Computed values

PbZnF6 [R-3] | HSE | calculated energy band gap: 4.1 eV
La₅IrSb₂ [No. 62] | r²SCAN | calculated energy band gap: 0.0 eV
KNaGdNbO₅ [No. 129] | HSE | calculated energy band gap: 4.7 eV
Mg₃Ta₂O₈ [No. 88] | HSE | calculated energy band gap: 6.0 eV
Th5RuSb3 [P63/mcm] | r2SCAN+rVV10 | calculated energy band gap: 0.0 eV
Ba₂CaP₂ [No. 72] | r2SCAN+rVV10 | calculated energy band gap: 0.8 eV
lanthanum arsenate (LaAsO₄) [No. 14] | HSE | calculated energy band gap: 5.5 eV
CsCu2TaSe4 [Ama2] | HSE | calculated energy band gap: 2.7 eV
TbFeAl [No. 38] | r²SCAN (remark: 4f levels left out) | calculated energy band gap: 0.0 eV
AgMg₂AlS₄ [No. 31] | DD-r2SCANH with spin-orbit coupling | calculated energy band gap: 4.7 eV
AgZn₂AlTe₄ [No. 82] | G0W0 with spin-orbit coupling | calculated energy band gap: 1.9 eV
δ-gallium selenide | r2SCAN+rVV10 | calculated energy band gap: 1.4 eV [expt.: GaSe (P63mc): band gap = 3.5 eV (film, 1 layer, 77 K, scanning tunnelling spectroscopy)]